| formula | space group | case | experimental value | theory | remark | result |
|---|---|---|---|---|---|---|
| Ti3O5(OH)2 (protonated trititanate) | C2/m, #12 | - | - | PBE+D3 | - | a 15.860 Å; b lattice parameter 3.737 Å; lattice parameter c 9.470 Å; ∠(a, c) 98.60 ° |
| B2 thallium monochloride | - | - | formation enthalpy -204.9 kJ/mol (298 K) | revPBE | - | formation energy from the elements -1.0 eV per atom |
| ottemannite Sn2S3 | Pnma | - | formation enthalpy -263.6 kJ/mol (orthorhombic, 298 K) | OFR2 | - | formation energy from the elements -0.5 eV per atom |
| Tb3Fe5O12 | Ia-3d | - | saturation moment per atom 0.91 μB (garnet, 0 K) | DFT-PBEsol | 4f moments left out | magnetization M 0.2 Bohr magnetons per atom |
| HoPO4 (holmium(III) phosphate) | I4_1/amd, #141 | - | volume 11.86 Å³/atom (diffraction) | PBE+D3 | - | volume 12 Å^3/atom |
| Bi4GeTe7 | P-3m1, #164 | - | a = 4.36, c = 23.92 Å (powder XRD) | DFT-r2SCAN | - | a 4.382 Å; lattice parameter c 25.110 Å |
| helvine (Be3Mn4Si3O12S) | - | - | - | PBE+D3 | D3 may have made this false | G (polycrystalline average) 41.9 GPa; polycrystalline Young's modulus E 112 GPa; polycrystalline Poisson's ratio ν 0.339; elastic stiffness constant C11 159 GPa; elastic stiffness constant C12 95.3 GPa; elastic stiffness constant C13 95.3 GPa |
| LiFePO4 (lithium iron(II) phosphate) | Pnma, #62 | r²SCAN-relaxed geometry | - | DFT-HSE06 | on the structure from r²SCAN | ε_inf 2.93 |
| smithsonite (ZnCO3) | R-3c | - | - | r²SCAN0 | - | G (polycrystalline average) 62.6 GPa; polycrystalline Young's modulus E 164 GPa; polycrystalline Poisson's ratio ν 0.308; elastic stiffness constant C11 284 GPa; elastic stiffness constant C12 123 GPa; elastic stiffness constant C13 86.9 GPa |
| chalcopyrite ZnSnP2 | I-42d | - | electronic permittivity 8.08 (chalcopyrite, 300 K) | DFT-r2SCAN | - | ε_inf 10.6 |
| NaCl-type indium(II) telluride | - | - | - | BEEF-vdW | without LO-TO splitting | highest optical phonon frequency at Γ 69 1/cm |
| brunogeierite (iron(II) orthogermanate) | - | - | volume 10.63 Å³/atom (diffraction) | r²SCAN+D3 | D3 may have made this false | volume 10 Å^3/atom |
| KSi2P3 | C2/c, #15 | - | - | DFT-HSE06 | - | theoretical lowest direct bandgap 1.78 eV |
| Nowotny–Juza lithium zinc phosphide | - | - | band gap 2.04 eV (direct) | r²SCAN+rVV10 | - | theoretical VBM–CBM gap 1.5 eV |
| RbAuCl4 (rubidium tetrachloroaurate(III)) | C2/c, #15 | - | formation enthalpy -614 kJ/mol (isoperibol solution calorimetry) | optB88-vdW | - | formation energy from the elements -1.2 eV per atom |
| Ag2Nb(S2)(P2S6) | Pnma, #62 | - | volume 20.92 Å³/atom (diffraction) | LAK | - | volume 23 Å^3/atom |
| LaCuOTe (lanthanum copper oxytelluride) | P4/nmm, #129 | - | a = 4.181, c = 9.342 Å (Rietveld refinement of powder diffraction) | RPBE | - | a 4.227 Å; lattice parameter c 9.598 Å |
| rock-salt NaCl | Fm-3m | - | band gap 9.1 eV | optB88-vdW | - | theoretical lowest direct bandgap 5.15 eV |
| intermetallic YAu2 | I4/mmm, #139 | - | - | DFT-r2SCAN | - | cohesive energy E_coh 4.57 eV per atom |
| Eu2O2(SO4) | C2/c | - | - | AM05 | - | spin magnetic moment μ_S on the europium atom 6.02 μ_B; spin magnetic moment μ_S on the oxygen atom 0.24 μ_B |
| InPS4 | I-4, #82 | - | band gap 3.44 eV | revTPSS | - | theoretical lowest direct bandgap 2.68 eV |
| AlN (aluminium nitride) | - | - | C33 389 GPa, C44 118 GPa, C66 135 GPa (wurtzite, 300 K, obtained as (C11-C12)/2) | DFT-PBE | - | elastic stiffness constant C33 352 GPa; elastic stiffness constant C44 112 GPa; elastic stiffness constant C66 123 GPa |
| Mg10Si3O14(OH)4 | Pnn2, #34 | - | Mg10Si3O14(OH)4 (superhydrous phase B, Pnnm): bulk modulus 132 GPa (isothermal, P-V-T fit with K' fixed at 5.8, Au pressure scale, in situ X-ray diffraction) | DFT-r2SCAN | - | bulk modulus B_0 155 GPa |
| ZrCl3 | P63/mcm | - | - | rVV10 | - | magnetization M 0.0 Bohr magnetons per atom |